Within HSE06, Pb3S2Se [P63/mmc, no. 194] (remark: doubtful: it includes the strain energy of another functional's geometry) is found to have a formation enthalpy of -0.49 eV/atom. Within r2SCAN, LuNbSe4 [C2/c] (-1% biaxial strain in the (001) plane) is found to have a maximum first-shell bond length around selenium of 2.949 Å and an out-of-plane strain normal to (001) of 0.871 %. Within PBEsol, CoIr3Ge2 [P3m1, no. 156] is found to have a mean density of states in a window of roughly ±0.4 eV centred on EF of 0.682 states/eV per atom, a spin polarisation of the electronic states near the Fermi level of -26.70 % and a maximum spin magnetic moment on a single atom of 1.253 Bohr magnetons. Within PBEsol, W2Te [C2/m] is found to have a formation enthalpy of 0.27 eV/atom. ordered Zr2.5Ti1.5CoAg3 [I4mm, no. 107] was studied in PBEsol, where its net spin moment equals 0.10 μB per atom. Within optB88-vdW, ordered Ga0.5In0.5P0.5As0.5 [I-4m2, no. 119] is found to have a formation enthalpy of -0.27 eV/atom. Within vdW-DF-cx, TiSn2O6 [P-31m] (P-31m order with 33% unlike pairs) (remark: doubtful: it includes the strain energy of another functional's geometry) is found to have an energy measured from that of the P-31m ordering with an unlike-pair fraction of 67% of -56.32 meV per atom. Fe2CrCSn [P4/mmm] was studied in PBEsol (remark: without LO-TO splitting), where its highest phonon wavenumber at q = 0 (without LO–TO splitting) equals 651 cm⁻¹. TiPdAu6 [C2/m, no. 12] (+2% uniaxial strain along [100], other dimensions held) was studied in r2SCAN, where its mean nearest-neighbour distance equals 2.850 Å, its shortest Ti nearest-neighbour distance equals 2.845 Å and its maximum first-shell bond length around titanium equals 2.929 Å. C4Cl3CoO4Si [R3, no. 146] (+1.5% uniaxial strain along [11-20]) was studied in CHGNet 0.3.0+D3(BJ) (machine-learned potential), where its V/N equals 18.9 Å^3/atom. AlB4N5 [I-4, no. 82] (+3% uniaxial strain along [001]) was studied in HSE06, where its CBM effective mass equals 0.40 m0. Within MACE-MPA-0 (machine-learned potential), Pb7STe6 [R-3m] (at 4 GPa) is found to have a V/N of 31.4 Å^3/atom. Within r2SCAN, Y3Ir [Cmcm, no. 63] (at 6 GPa) is found to have a mean density of states in a window of roughly ±0.2 eV centred on EF of 0.908 states/eV per atom. SmNiSi [I41md] was studied in PBEsol+SOC, where its net spin moment equals 1.85 μB per atom. Within vdW-DF2, RhPd4Zn5 [P4/mmm, no. 123] (+3% uniaxial strain along [001], other dimensions held) is found to have a mean density of states in a window of roughly ±0.2 eV centred on EF of 0.377 states/eV per atom, an elastic strain energy of 5.810 meV per atom and a uniaxial stress (+ tensile, − compressive) of 3.688 GPa. Within r²SCAN+rVV10, C6H14N8NiO2 [P21/c, no. 14] is found to have an a of 5.445 Å, a length of lattice vector b of 6.609 Å, a density of 1.816 g/cm^3, a mean nearest-neighbour distance of 1.168 Å, a cell angle beta (conventional cell) of 97.07 degrees and a shortest H nearest-neighbour distance of 1.014 Å. Experiment gives it a = 5.438, b = 6.677, c = 15.437 Å (single crystal, 100 K, single-crystal X-ray diffraction, on the paper's own axes).